GeO2 in Pnma by HSE06 hybrid DFT => bulk modulus in HSE06 159 GPa, shear modulus in HSE06 93 GPa, Young's modulus in HSE06 233 GPa; vs experimental value: GeO2 (amorphous, vitreous): shear modulus 18.9 GPa (77 K), Young's modulus 45 GPa (77 K); GeO2 (rutile, P42/mnm): bulk modulus 258 GPa (K' assumed 7)
alpha-AgGaO2 in R-3m by HSE06 hybrid DFT => bulk modulus in HSE06 156 GPa, shear modulus in HSE06 49 GPa, Young's modulus in HSE06 132 GPa; vs experimental value: bulk modulus 169 GPa (3-layer polytype, powder, synchrotron XRD to 9.7 GPa)